TaSi (space group No. 198) by PET-OMAD-S (machine-learned potential) → bulk modulus B_0 187 GPa
Sn3GeS2Se6 (space group No. 156), +2.4% uniaxial strain along [1-100] by HSE06+D3(BJ) → computed bandgap 0.6 eV
VSe (space group No. 194), -1% uniaxial strain along [0001] by PBEsol (remark: not the ground state) → V/N 17 A^3/atom [lab value: unstrained VSe (P63/mmc): volume 16.59 Å³/atom (diffraction)]
Fe2RuCo3Ga6 (space group No. 12) by SOGGA11 (remark: doubtful: the cell and its end members may not have kept one structure) → energy relative to the composition-weighted average of FeCoGa2 and RuCoGa2 in their P4/mmm forms 3.088 meV/atom
V4S3O3 (space group No. 5) by PET-OMat-S (machine-learned potential) (remark: without LO-TO splitting) → highest-frequency Γ mode without LO–TO splitting 591 cm^-1
Cs2S (space group No. 225) by HSE06 → computed direct band gap 3.475 eV
anti-CdCl2-type Y2C by LDA → V/N 21 A^3/atom [lab value: volume 22.71 Å³/atom (diffraction)]
NbPd2 (space group No. 71), -3% biaxial strain in the (100) plane, other dimensions held by PET-OMat-S (machine-learned potential) → lowest zone-center optical phonon frequency (negative if imaginary) 148.5 cm^-1